Calculated properties

silver gallium selenide (AgGaSe2) (Ibam, orthorhombic) / sX-LDA / theoretical smallest direct gap 2.100 eV / hole conductivity effective mass (directional harmonic mean) 0.729 m_e [lab value: AgGaSe2 (I-42d): band gap 1.83 eV]
ScAgS2O8 (C2/m, monoclinic) / PBEsol+U / theoretical smallest direct gap 3.167 eV
manganese aluminum silicide (MnAlSi) (Pnma, orthorhombic) / r²SCAN+rVV10 / theoretical smallest direct gap 1.078 eV
AgCNS (C2/c, monoclinic), [100] axis strained uniaxially by -3% / evGW0@r²SCAN / theoretical smallest direct gap 4.252 eV
Ga4Al2As3Sb3 (P3m1, trigonal), -1.5% equibiaxial strain in (0001) / N12-SX / theoretical smallest direct gap 0.517 eV
ordered SrSi0.5Ge0.5H6 (R-3m, rhombohedral), (0001) plane strained biaxially by +2.4%, remaining dimensions unchanged / GLLB-SC / theoretical smallest direct gap 3.954 eV
aluminum gold oxide (Al3AuO6) (P-1, triclinic), under 2 GPa pressure / DFT-PBEsol / theoretical smallest direct gap 1.787 eV
yttrium indium copper telluride (YInCu2Te4) (P2/m, monoclinic) / hybrid DFT (HSE06) / theoretical smallest direct gap 0.573 eV / median energy of optical excitations 3.619 eV